Calculated properties

formula  space group  case  measured  functional  result
Nb2 O6 Sr1  P3̄1m, No. 162  -2.4% (0001) biaxial strain  unstrained Nb2 O6 Sr1 (P21/c): band gap 4.18 eV (powder, UV-vis diffuse reflectance absorption edge)  r²SCAN  calculated smallest direct gap 4.265 eV
Ce1 Pt1 Si1  P6₃/mmc, No. 194  -  -  SCAN0  calculated smallest direct gap 1.106 eV
Al6 Ga1 N8 Sc1  P3m1, No. 156  +1.2% uniaxial deformation along [0001]  -  HSE06  calculated smallest direct gap 4.289 eV; median energy of the optical transitions 9.675 eV
La6 O6 P1 Sb1  Cm, No. 8  -  -  GW (G0W0@r²SCAN)  calculated smallest direct gap 1.930 eV
Al1 B1 N2  P3m1, No. 156  -  -  HSE06@PBE  calculated smallest direct gap 6.603 eV
N3 O1 Ta1 Y2  Immm, No. 71  -  -  HSE06  calculated smallest direct gap 1.212 eV
Cd5 Te7 Zn2  R3m, No. 160  -  -  LDA  calculated smallest direct gap 0.443 eV
Be2 S1 Te3 Zn2  R3m, No. 160  -  -  HSE06  calculated smallest direct gap 1.697 eV; shear modulus (Hill average) 34.48 GPa; Young's modulus (Hill average) 86.53 GPa; elastic constant C11 108.5 GPa; elastic constant C12 33.70 GPa; elastic constant C13 30.02 GPa